Computed values

Cs$_{2}$HfBr$_{5}$I [I4mm], ε$_{biax}$ = +1% in the (110) plane / DFT-HSE06 / calculated E$_{g}$ (direct) 3.921 eV / hole conductivity effective mass (directional harmonic mean) 1.062 m0 / ΔE vs. the undeformed cell 0.218 meV per atom / average in-plane normal stress (+ tensile, − compressive) 0.114 GPa
tin telluride [Pnma], +3.6% shear, axes [010] and [001] / DFT (LDA) (remark: doubtful: the gap is so narrow that the bands may be crossed or inverted) / calculated E$_{g}$ (direct) 0.508 eV; vs experiment: unstrained SnTe (rock salt, Fm-3m): band gap 0.18 eV